Simulation summary

DFT-LDA gives NaC9H7O7 (P-1, no. 2) (remark: doubtful) a mh* (harmonic average over directions) of 2.659 m0.

GGA-PBEsol gives Hf6CoGa2 (P-62m, no. 189) (under an applied pressure of 8 GPa) a R(589 nm) of 51.68 %, a 589 nm refractive index of 3.493, an extinction coefficient k at 589 nm of 2.955, a 193 nm refractive index of 1.532 and an extinction coefficient k at 193 nm of 2.234.

optB88-vdW gives La2Zn5Al3 (P-4m2) (at 3 GPa) (remark: doubtful) an average DOS within approximately ±0.2 eV of the Fermi level of 0.396 states/eV per atom.

PET-OMat-S (machine-learned potential) predicts that SrPdTe (I41md) (remark: without LO-TO splitting) has a highest Γ-point phonon frequency of 163 cm-1.

HSE predicts that Mo7Co6 (R-3m, no. 166) has an average DOS within approximately ±0.4 eV of the Fermi level of 0.580 states/eV per atom.

rVV10 predicts that C2H7N3O2 (P-1, no. 2) (under an applied pressure of 2 GPa) (remark: doubtful: two programs disagree under rVV10) has a mh* (harmonic average over directions) of 3.042 m0.

TM gives antiperovskite Cu4N an atomic volume of 11.0 Å³ per atom.

r²SCAN predicts that HfPdCu (I4mm, no. 107) (-1.5% (110) biaxial strain) has an εzz (z normal to the (110) plane) of 0.904 %.

B3LYP predicts that BaGe3O4 (P-62c, no. 190) (+1.6% (10-10) biaxial strain) has a calculated energy band gap of 3.73 eV.

GGA-PBEsol gives CsScMnBr6 (P312, no. 149) a magnetic moment per atom of 0.56 μB/atom.

HSE gives Ga5N3PAs (R3m, no. 160) (remark: doubtful) an average DOS within approximately ±0.2 eV of the Fermi level of 0.045 states/eV per atom.

M06-SX gives Ag4SeF2 (I4/mmm, no. 139) a calculated energy band gap of 2.13 eV.

PBEsol+SOC predicts that NaMnO2 (P-1) (on the lattice of AgMnO2) has a maximum atom-resolved spin moment of 3.368 μB and a maximum absolute site-resolved orbital moment m_orb of 0.012 μB. Experimentally, unstrained NaMnO2 (P-1) has an ordered moment of 2.92 μB (for Mn, neutron powder diffraction).

DFT-LDA predicts that Cs2KMoF6 (Fm-3m, no. 225) has a magnetic moment per atom of 0.30 μB/atom.

HSE03 predicts that NbAgGe2 (P4/nmm, no. 129) has an average DOS within approximately ±0.2 eV of the Fermi level of 0.299 states/eV per atom.

GGA-PBEsol predicts that AuPd2AgSn2 (P3m1, no. 156) has an average DOS within approximately ±0.2 eV of the Fermi level of 0.340 states/eV per atom.

r²SCAN predicts that SrO2 (I4/mmm, no. 139) (remark: doubtful) has a mh* (harmonic average over directions) of 2.427 m0.

PBEsol+DMFT gives ScNiGa5 (P4/mmm, no. 123) a highest long-lived on-site d-electron moment in the paramagnetic (PM) phase of 0.023 μB, a maximum instantaneous local moment of a d shell of 0.978 μB and a quasiparticle mass enhancement factor m*/mb of 1.041.

HSE predicts that MnHg3Se4 (P-43m, no. 215) ((111) in-plane biaxial strain of +1%, no out-of-plane cell relaxation) has a magnetic moment per atom of 0.62 μB/atom.

r2SCAN+D3(BJ) predicts that SeOCl2 (P21/m) (at 1.5 GPa) has a longest Se bond length in the first coordination shell of 1.610 angstrom and a ΔV/V of -9.882 %.

RS-DDH predicts that chalcopyrite AgGaS2 (I-42d, no. 122) (+0.8% (110) biaxial strain) has a calculated energy band gap of 2.15 eV. In experiments on unstrained AgGaS2 (chalcopyrite, I-42d), the band gap is 2.68 eV.

OFR2 predicts that NbCo2NiSi5 (P3m1, no. 156) has a calculated energy band gap of 0.00 eV.

HSE gives Y3CoGaS7 (P63, no. 173) (ferromagnetic (0001) planes stacked antiferromagnetically) a calculated energy band gap of 1.64 eV.

HSE gives Nb3V2Te4 (Cm) (remark: doubtful: it includes the strain energy of another functional's geometry) a formation enthalpy of -0.42 eV per atom.